{"compound": "hexagonal Pd2SeTe", "space_group": "P-6m2, no. 187", "method": "PET-OMAD-S (machine-learned potential)", "elastic constant C44 [GPa]": 9.58, "Poisson's ratio (Hill average)": 0.444, "longitudinal speed of sound in a polycrystal [km/s]": 3.928, "transverse speed of sound in a polycrystal [km/s]": 1.244, "elastic Debye temperature [K]": 156.6}
{"compound": "WC-type NbN", "space_group": "P-6m2", "system": "on the lattice of WN", "method": "PET-MAD-S 1.6 (machine-learned potential)", "elastic constant C44 [GPa]": 250.0, "Poisson's ratio (Hill average)": 0.200, "longitudinal speed of sound in a polycrystal [km/s]": 8.469, "transverse speed of sound in a polycrystal [km/s]": 5.186, "elastic Debye temperature [K]": 787.7, "measured": "unstrained NbN (hexagonal epsilon-NbN, P63/mmc): Poisson's ratio 0.272 (ceramic, 300 K, ultrasonic interferometry), longitudinal speed of sound 8.77 km/s (ceramic, 300 K, ultrasonic interferometry), transverse speed of sound 4.91 km/s (ceramic, 300 K, ultrasonic interferometry); unstrained NbN (phase not stated): Debye temperature 309 K"}
{"compound": "tetragonal Fe-Pd-Au compound FePd6Au", "space_group": "P4/mmm, no. 123", "method": "EAM (force field)", "elastic constant C44 [GPa]": 71.10, "Poisson's ratio (Hill average)": 0.381, "longitudinal speed of sound in a polycrystal [km/s]": 4.480, "transverse speed of sound in a polycrystal [km/s]": 1.962, "elastic Debye temperature [K]": 269.6}
{"compound": "trigonal platinum nickel silicide PtNi2Si6", "space_group": "P-3m1, no. 164", "method": "SevenNet-0 (machine-learned potential)", "elastic constant C44 [GPa]": 15.57}
{"compound": "CdI2-type MgBr2", "space_group": "P-3m1", "method": "SevenNet-0+D3(BJ) (machine-learned potential)", "elastic constant C44 [GPa]": 3.67, "Poisson's ratio (Hill average)": 0.268}
{"compound": "Hf2SiO", "space_group": "R-3m", "method": "MACE-MPA-0 (machine-learned potential)", "remark": "doubtful: it relaxed to a cell whose proportions differ from the given one's by over 8%", "elastic constant C44 [GPa]": 78.28, "Poisson's ratio (Hill average)": 0.388, "longitudinal speed of sound in a polycrystal [km/s]": 4.043, "transverse speed of sound in a polycrystal [km/s]": 1.727, "elastic Debye temperature [K]": 234.7}
{"compound": "tetragonal Al2AsP", "space_group": "P-4m2, no. 115", "method": "MACE-MPA-0 (machine-learned potential)", "elastic constant C44 [GPa]": 55.14, "Poisson's ratio (Hill average)": 0.306, "Vickers hardness (empirical estimate) [GPa]": 6.174, "longitudinal speed of sound in a polycrystal [km/s]": 6.954, "transverse speed of sound in a polycrystal [km/s]": 3.677, "elastic Debye temperature [K]": 437.1}
{"compound": "trigonal Cd2Hg2S3Se", "space_group": "P3m1, no. 156", "method": "Stillinger-Weber (force field)", "elastic constant C44 [GPa]": 26.91, "Poisson's ratio (Hill average)": 0.290, "longitudinal speed of sound in a polycrystal [km/s]": 3.957, "transverse speed of sound in a polycrystal [km/s]": 2.150, "elastic Debye temperature [K]": 242.1}
{"compound": "ZnSiSe3", "space_group": "R3c", "method": "PBE", "elastic constant C44 [GPa]": 5.19}
{"compound": "face-centered cubic Au", "method": "r2SCAN", "elastic constant C44 [GPa]": 26.60, "Poisson's ratio (Hill average)": 0.442, "longitudinal speed of sound in a polycrystal [km/s]": 3.103, "transverse speed of sound in a polycrystal [km/s]": 1.002, "elastic Debye temperature [K]": 130.7, "measured": "C44 42 GPa (cubic, single crystal, 296.5 K), Poisson's ratio 0.42 (fcc), longitudinal speed of sound 3.24 km/s (polycrystal, 295 K), transverse speed of sound 1.2 km/s (polycrystal, 295 K), Debye temperature 170 K (approximate)"}
{"compound": "In2PSb", "space_group": "R3m", "method": "PET-OMAD-S (machine-learned potential)", "elastic constant C44 [GPa]": 17.97, "Poisson's ratio (Hill average)": 0.316, "Vickers hardness (empirical estimate) [GPa]": 3.145, "longitudinal speed of sound in a polycrystal [km/s]": 3.813, "transverse speed of sound in a polycrystal [km/s]": 1.977, "elastic Debye temperature [K]": 212.5}
{"compound": "NiAs-type MoN", "method": "PET-MAD-S 1.6 (machine-learned potential)", "elastic constant C44 [GPa]": 129.7}
{"compound": "Ta6AlSiC4", "space_group": "P-6m2", "method": "PET-OMAD-S (machine-learned potential)", "elastic constant C44 [GPa]": 169.4, "Poisson's ratio (Hill average)": 0.276, "longitudinal speed of sound in a polycrystal [km/s]": 5.436, "transverse speed of sound in a polycrystal [km/s]": 3.023, "elastic Debye temperature [K]": 428.0}
{"compound": "rhombohedral CNTiW", "space_group": "R3m, no. 160", "method": "PET-OMAD-S (machine-learned potential)", "elastic constant C44 [GPa]": 203.9, "Poisson's ratio (Hill average)": 0.259, "longitudinal speed of sound in a polycrystal [km/s]": 6.895, "transverse speed of sound in a polycrystal [km/s]": 3.933, "elastic Debye temperature [K]": 606.6}
{"compound": "hexagonal Co-Cu-Sn compound CoCuSn", "space_group": "P63/mmc, no. 194", "method": "MACE-MPA-0 (machine-learned potential)", "elastic constant C44 [GPa]": 27.81}
{"compound": "tetragonal Hf2NS", "space_group": "P4/mmm, no. 123", "method": "PET-OMAD-S (machine-learned potential)", "elastic constant C44 [GPa]": 51.38, "Poisson's ratio (Hill average)": 0.294, "longitudinal speed of sound in a polycrystal [km/s]": 5.088, "transverse speed of sound in a polycrystal [km/s]": 2.748, "elastic Debye temperature [K]": 378.3}
{"compound": "hexagonal Co3Ge2SiZr3", "space_group": "P-6, no. 174", "method": "MACE-MPA-0 (machine-learned potential)", "elastic constant C44 [GPa]": 125.0}
{"compound": "trigonal C3Hf5N3Nb", "space_group": "P3m1, no. 156", "method": "MACE-MPA-0 (machine-learned potential)", "elastic constant C44 [GPa]": 173.6}
{"compound": "Fe3Sn", "space_group": "Pm-3m", "system": "on the lattice of Fe3Ga", "method": "PBEsol", "elastic constant C44 [GPa]": 159.6, "largest spin moment on one atom [μB]": 2.059, "Poisson's ratio (Hill average)": 0.349, "longitudinal speed of sound in a polycrystal [km/s]": 6.532, "transverse speed of sound in a polycrystal [km/s]": 3.142, "elastic Debye temperature [K]": 461.4, "measured": "unstrained Fe3Sn (P63/mmc): ordered moment 2.27 μB (single crystal, for Fe, 2 K, SQUID saturation magnetisation per Fe)"}
{"compound": "tetragonal PbSi", "space_group": "I-4m2, no. 119", "method": "SevenNet-l3i5 (machine-learned potential)", "remark": "doubtful: the cell is unstable against strain in DFT", "elastic constant C44 [GPa]": 4.51, "Poisson's ratio (Hill average)": 0.402, "longitudinal speed of sound in a polycrystal [km/s]": 2.920, "transverse speed of sound in a polycrystal [km/s]": 1.182, "elastic Debye temperature [K]": 135.3}
{"compound": "cubic H2La", "method": "PBEsol", "elastic constant C44 [GPa]": 47.84, "Poisson's ratio (Hill average)": 0.287, "longitudinal speed of sound in a polycrystal [km/s]": 4.562, "transverse speed of sound in a polycrystal [km/s]": 2.494, "elastic Debye temperature [K]": 339.0, "measured": "Debye temperature 243 K"}
{"compound": "tetragonal strontium hafnium manganese oxide Sr3HfMn2O9", "space_group": "P4mm, no. 99", "method": "PET-OMat-S (machine-learned potential)", "elastic constant C44 [GPa]": 85.17, "Poisson's ratio (Hill average)": 0.221, "longitudinal speed of sound in a polycrystal [km/s]": 6.508, "transverse speed of sound in a polycrystal [km/s]": 3.894, "elastic Debye temperature [K]": 550.6}
{"compound": "tetragonal NbO8Si2Y", "space_group": "I-4m2, no. 119", "method": "MACE-MPA-0+D3(BJ) (machine-learned potential)", "elastic constant C44 [GPa]": 73.82, "Poisson's ratio (Hill average)": 0.322, "longitudinal speed of sound in a polycrystal [km/s]": 8.206, "transverse speed of sound in a polycrystal [km/s]": 4.203, "elastic Debye temperature [K]": 623.9}
{"compound": "tetragonal Zr-Cu-Ga compound ZrCuGa2", "space_group": "P4/nmm, no. 129", "method": "PET-MAD-S 1.6 (machine-learned potential)", "elastic constant C44 [GPa]": 49.27}
{"compound": "Mo3Fe3Al2", "space_group": "R-3m", "method": "MACE-MPA-0 (machine-learned potential)", "elastic constant C44 [GPa]": 47.02, "Poisson's ratio (Hill average)": 0.384, "longitudinal speed of sound in a polycrystal [km/s]": 5.585, "transverse speed of sound in a polycrystal [km/s]": 2.420, "elastic Debye temperature [K]": 342.2}
{"compound": "tetragonal platinum palladium nickel silicide PtPd2NiSi2", "space_group": "P-4m2, no. 115", "method": "PET-OMat-S (machine-learned potential)", "elastic constant C44 [GPa]": 46.23}
{"compound": "Sn2CdSeTe2", "space_group": "P3m1", "method": "PBE", "elastic constant C44 [GPa]": 20.28, "Poisson's ratio (Hill average)": 0.317, "longitudinal speed of sound in a polycrystal [km/s]": 3.220, "transverse speed of sound in a polycrystal [km/s]": 1.668, "elastic Debye temperature [K]": 178.8}
{"compound": "rock-salt TiN", "space_group": "Fm-3m", "method": "LDA", "elastic constant C44 [GPa]": 175.5, "Poisson's ratio (Hill average)": 0.226, "longitudinal speed of sound in a polycrystal [km/s]": 10.32, "transverse speed of sound in a polycrystal [km/s]": 6.138, "elastic Debye temperature [K]": 967.0, "measured": "C44 163 GPa (cubic), Poisson's ratio 0.25, longitudinal speed of sound 9.4 km/s (Brillouin scattering), transverse speed of sound 5.72 km/s (Brillouin scattering), Debye temperature 636 K (B1, calorimetric, computed per mole of metal atoms, not per mole of all atoms, low-temperature specific heat)"}
{"compound": "rhombohedral yttrium gallium nitride YGaN2", "space_group": "R-3m, no. 166", "method": "rev-vdW-DF2", "elastic constant C44 [GPa]": 55.34}
{"compound": "Cs5Sr2Bi3", "space_group": "I4/mmm", "method": "PBEsol", "elastic constant C44 [GPa]": 7.11, "Poisson's ratio (Hill average)": 0.256, "longitudinal speed of sound in a polycrystal [km/s]": 2.201, "transverse speed of sound in a polycrystal [km/s]": 1.261, "elastic Debye temperature [K]": 112.4}
{"compound": "trigonal Hg2S3SeZn2", "space_group": "P3m1, no. 156", "method": "LDA", "elastic constant C44 [GPa]": 19.54, "Poisson's ratio (Hill average)": 0.357, "longitudinal speed of sound in a polycrystal [km/s]": 3.865, "transverse speed of sound in a polycrystal [km/s]": 1.824, "elastic Debye temperature [K]": 216.9}
{"compound": "cubic Al4AsP3", "space_group": "P-43m, no. 215", "method": "PBE", "elastic constant C44 [GPa]": 58.26, "Poisson's ratio (Hill average)": 0.259, "Vickers hardness (empirical estimate) [GPa]": 6.826, "longitudinal speed of sound in a polycrystal [km/s]": 7.223, "transverse speed of sound in a polycrystal [km/s]": 4.120, "elastic Debye temperature [K]": 490.3}